Simulation summary

## monoclinic Rb₂TeO₃ (rubidium tellurite) (space group C2/m, monoclinic), biaxial ε∥ = +1%, (010) plane
PBE+D4 results
calculated band gap Eg: 3.55 eV

## rhombohedral CoPt₂Al (space group R3m, rhombohedral), in the CoPt₂Ni lattice
rSCAN results
calculated band gap Eg: 0.00 eV

## trigonal GaAlB₂N₄ (space group P3m1, trigonal), biaxial ε∥ = +1.5%, (0001) plane
HSE06@PBE results
calculated band gap Eg: 4.46 eV

## TlGa3AlSb5 (space group R3m)
SCAN results
calculated band gap Eg: 0.00 eV

## trigonal Ga₄TeSeS₂ (space group P3m1, trigonal), biaxial ε∥ = +1.6%, (0001) plane
GW (G0W0@PBE) results
calculated band gap Eg: 1.20 eV

## CdZnSnO4 (space group Pmma), +1.6% biaxial strain in the (001) plane
HSE06@PBE results
calculated band gap Eg: 1.95 eV

## monoclinic InAlPAs (space group Pm, monoclinic)
GGA-PBEsol results
calculated band gap Eg: 0.95 eV

## monoclinic CaMgZnN₂ (space group P2/c, monoclinic)
PBE0 results
calculated band gap Eg: 3.12 eV
measured: CaMgZnN2 (alloy, P-3m1): band gap = 2.45 eV (300 K, band-to-band photoluminescence peak)